Computed values

## rhombohedral ordered AlP0.5As0.5 (space group R3m), Ga at the Al position (next to 4 As), on 1 of 16 sublattice sites
revPBE+D3(BJ) results
remark: doubtful: it includes the strain energy of another functional's geometry
energy of substitution: 0.2 eV

## trigonal ordered Sn0.5Si0.5C (space group P3m1)
PBE results
elastic constant C13: 56.06 GPa
elastic constant C33: 386.7 GPa
elastic constant C44: 94.92 GPa

## MgZnTe2 (space group P-4m2)
revPBE results
remark: doubtful: it includes the strain energy of another functional's geometry
enthalpy of mixing ΔH_mix from the F-43m end members MgTe and ZnTe: 23.25 meV/atom

## monoclinic Pt3PdGe2Si2 (space group Pm), Al at the Si position (8-fold site), on 1 of 8 sublattice sites
r2SCAN results
energy of substitution: -0.9 eV

## monoclinic Ge2Si5 (space group Cm), neutral Ge-on-Si antisite defect (site 2 of 10), 42-atom simulation cell
PBE results
average outward displacement of the defect's nearest neighbors: 0.042 angstrom
maximum host-atom displacement: 0.043 angstrom

## trigonal titanium tin sulfide TiSnS4 (space group P3m1), neutral interstitial O, 24-atom supercell, referenced to the pure elements
PBE+D3(BJ) results
formation energy: -1.1 eV

## rhombohedral tungsten titanium carbide WTi3C4 (space group R-3m), neutral vacancy on the C sublattice (next to 3 Ti and 3 W), 32-atom supercell, referenced to the pure elements
PET-OMat-S (machine-learned potential) results
formation energy: 0.0 eV

## tetragonal strontium nickel arsenide SrNi2As2 (space group I4/mmm), neutral vacancy on the Ni sublattice, biaxial ε∥ = +1.2%, (001) plane in the ordered lattice's basis, cell size 25 atoms
PBE results
average outward displacement of the defect's nearest neighbors: -0.007 angstrom
maximum host-atom displacement: 0.055 angstrom

## tetragonal intermetallic TaRu2Al (space group P4/mmm), Nb at the Ta position, on 1 of 8 sublattice sites
r2SCAN results
N(E) within ~0.4 eV of EF: 0.229 states/eV per atom

## tetragonal intermetallic Mo2Cr(110) (space group I4/mmm), d_slab = 10.9 Å
rVV10 results
remark: doubtful: it includes the strain energy of another functional's geometry
surface energy γ: 3.0 J/m^2

## orthorhombic zirconium tantalum silicide ZrTa2Si6 (space group C222)
PBEsol results
formation energy: -0.6 eV atom⁻¹

## hexagonal manganese antimonide MnSb(11-20) (space group P6_3/mmc), d_slab = 8.0 Å
PET-OMat-S (machine-learned potential) results
surface energy γ: 0.9 J/m^2

## Cu2Sb, (001) film, about 12 Å thick
r2SCAN results
N(E) within ~0.2 eV of EF: 0.368 states/eV per atom

## orthorhombic NiGe(010), d_slab = 5.2 Å
PET-MAD-S 1.6 (machine-learned potential) results
surface energy γ: 1.5 J/m^2

## ScVSi2 (space group Pmc21), (010) surface, 10.1 Å film
LDA results
N(E) within ~0.2 eV of EF: 0.812 states/eV per atom

## In2GaAlAs4 (space group Cm), (010) surface, 8.3 Å film
r2SCAN results
computed lowest direct band-gap energy E_dir: 1.567 eV

## In2Al2P3As (space group Pm)
HSE06@PBE results
computed max. energy gap near EF: 1.742 eV
computed energy separation between the highest filled and lowest empty states: 1.742 eV

## monoclinic ZrSiC2 (space group Cm)
r2SCAN+rVV10 results
formation energy: -0.2 eV atom⁻¹

## indium phosphide InP, (110) slab, d_slab = 8.4 Å
PBE0@PBE results
computed band gap: 2.4 eV
lab value: bulk InP (zincblende, F-43m): band gap 1.42 eV

## trigonal zinc nickel telluride ZnNiTe2(10-10) (space group P-3m1), d_slab = 7.3 Å
PBEsol results
electron work function: 4.7 eV

## rocksalt SrSe (space group Fm-3m), neutral interstitial Se, 32-atom simulation cell
PBEsol results
computed max. energy gap near EF: 1.877 eV
computed energy separation between the highest filled and lowest empty states: 1.877 eV
lab value: undoped SrSe (NaCl structure, Fm-3m): band gap 3.81 eV (2 K, indirect, X-Gamma)

## orthorhombic Zn3S2Se(100) (space group Imm2), d_slab = 3.9 Å
PBE+D4 results
ionization potential: 6.0 eV

## Co3Mn (space group Pm-3m), (111) surface, 7.9 Å film
RPBE results
remark: doubtful
electron work function: 5.0 eV

## Heusler LiPd2Ge (space group Fm-3m), neutral Li-on-Pd antisite defect, 32-atom supercell, referenced to the pure elements
LDA results
remark: doubtful: it includes the strain energy of another functional's geometry
formation energy: 0.1 eV

## orthorhombic Mg6SiGe2(001) (space group Immm), d_slab = 20.2 Å
PET-OMAD-S (machine-learned potential) results
surface energy γ: 0.8 J/m^2

## epsilon-TaN (space group P-62m)
RPBE results
remark: doubtful
N(E) within ~0.2 eV of EF: 0.093 states/eV per atom

## monoclinic ordered In0.5Al0.5As0.375Sb0.625 (space group Cm), neutral As-on-Al antisite defect (next to 4 Sb), 48-atom simulation cell
PBEsol results
average outward displacement of the defect's nearest neighbors: 0.102 angstrom
maximum host-atom displacement: 0.106 angstrom

## tetragonal intermetallic RuCuAl4(100) (space group I422), d_slab = 8.9 Å
LDA results
electron work function: 4.3 eV

## monoclinic ordered Hf0.5Zr0.25Ti0.25N (space group P2/m), Sn at the Ti position, on 1 of 4 sublattice sites
PBE results
N(E) within ~0.4 eV of EF: 0.375 states/eV per atom

## CrMoCN (space group P3m1), (11-20) surface, 7.0 Å film
PET-OMat-S (machine-learned potential) results
surface energy γ: 2.1 J/m^2

## orthorhombic intermetallic IrCoCu2Al4 (space group Cmm2)
r2SCAN results
N(E) within ~0.4 eV of EF: 0.091 states/eV per atom

## rhombohedral Be3ZnS2Se2(11-20) (space group R3m), d_slab = 9.0 Å
PBEsol results
surface energy γ: 0.4 J/m^2